Computed values

According to AM05, CoNi3O4 [#65] (+1% uniaxial deformation along [001]) has a density of states within about 0.2 eV of the Fermi energy of 1.436 states/eV per atom, a spin polarisation near the Fermi level of -51.35 % and a highest spin magnetic moment among all atomic sites of 2.467 μ_B. According to DFT (PBE), Ba3Ti2SnO9 [Cmmm] (+1.12% shear strain between [010] and [100]) has a theoretical direct band gap of 2.336 eV. According to PET-OMAD-S (machine-learned potential), Cd2Zn2S3Se [#156] has a wavenumber of the lowest-lying optical phonon at the Brillouin zone centre (negative if imaginary) of 35.59 cm-1. At the GW (G0W0 from PBE) level, InGaP2 [P3m1] (-0.8% biaxial strain in the (0001) plane) shows a theoretical direct band gap of 1.352 eV. As measured, unstrained InGaP2 (alloy, F-43m) has a band gap of 1.9 eV (295 K). According to DFT (PBEsol), Ge3SiO8 [Cmmm] has an average volume per atom of 9.0 Å3/atom. According to WC, an ultrathin sheet of GaS (biaxial in-plane strain ε = -1.2%) has an elastic strain energy of 2.551 meV atom⁻¹ and an average in-plane stress σ_2D (+ tensile, − compressive) of -1.260 N/m. At the DFT (PBE) level, Cu7In3 [C2] (-2% uniaxial strain along [010]) shows an average volume per atom of 14.9 Å3/atom. Experiment gives unstrained Cu7In3 (P-1) a volume of 14.67 Å³/atom (diffraction). According to rSCAN, MgZn3O4 [#38] has a theoretical electronic band gap of 1.81 eV. Measurements on Mg0.25Zn0.75O (alloy, wurtzite, P63mc) find a band gap of 3.8 eV (film, 300 K, optical absorption).